r²SCANh run on orthorhombic In4Te3 (space group Pnnm, orthorhombic) finished: lattice constant a = 12.962 Å, lattice constant b = 16.194 Å, lattice constant c = 4.437 Å [experiment: a = 12.749 Å (single crystal, single-crystal X-ray diffraction, on the paper's own axes)]
optB88-vdW run on C15 ZrZn2 (space group Fd-3m) finished: longitudinal speed of sound = 5.00 km/s, transverse speed of sound = 2.79 km/s, Debye temperature = 361 K [experiment: Debye temperature 327 K (cubic Laves, MgCu2 type, calorimetric, low-temperature heat capacity)]
PBE+D3 run on monoclinic Li2SO4·H2O (space group P2_1, monoclinic) finished: static permittivity = 6 [experiment: static permittivity 5.6 (298 K, component 11)]
B3LYP run on α-As2Te3 (remark: it relaxed far from the starting structure) finished: calculated band gap = 1.1 eV [experiment: band gap 1.0 eV (monoclinic, 0 K)]
r²SCAN+D4 run on rocksalt YbSe finished: lattice constant a = 5.799 Å [experiment: a = 5.66 Å (diffraction)]
revPBE+D3 run on pyrite-type PtSb2 (space group Pa-3) finished: bulk modulus = 124 GPa
r²SCAN0 run on triclinic Na2Be4(B2O5)(BO3)2 (space group P1, triclinic) finished: volume = 9 Å³ per atom
DFT-PBE run on Ca12Al14O33 (space group I-4) finished: volume = 15 Å³ per atom
vdW-DF-cx run on eulytine (Bi4Si3O12) finished: bulk modulus = 68 GPa
revPBE run on mullite-type Bi2Ga4O9 finished: calculated least direct gap = 3.03 eV [experiment: band gap 2.75 eV (powder)]
HSE06+D3 run on CsGeI3 (space group R3m) finished: calculated least direct gap = 0.89 eV [experiment: band gap 1.6 eV]
DFT-HSE06 run on perovskite KMgF3 (space group Pm-3m) finished: energy of formation = -3.4 eV per atom
BEEF-vdW run on rocksalt NaI finished: elastic constant C33 = 32.4 GPa, elastic constant C44 = 8.1 GPa, elastic constant C66 = 8.1 GPa [experiment: C44 7.2 GPa (single crystal)]
MS2, Reuss's bound, as under hydrostatic pressure run on titanite-type CaSi2O5 finished: bulk modulus = 170 GPa [experiment: bulk modulus 178.2 GPa (titanite structure, A2/a, isothermal, high-pressure phase, K' fixed at 4, high-pressure X-ray diffraction)]
r²SCAN+rVV10 run on X2-Y2SiO5 (space group C2/c, monoclinic) finished: calculated band gap = 5.5 eV [experiment: optical gap 6.69 eV (8 K)]
RPA run on MnP-type PtGe (space group Pnma, orthorhombic), at the r²SCAN equilibrium geometry finished: cohesive energy = 5.17 eV per atom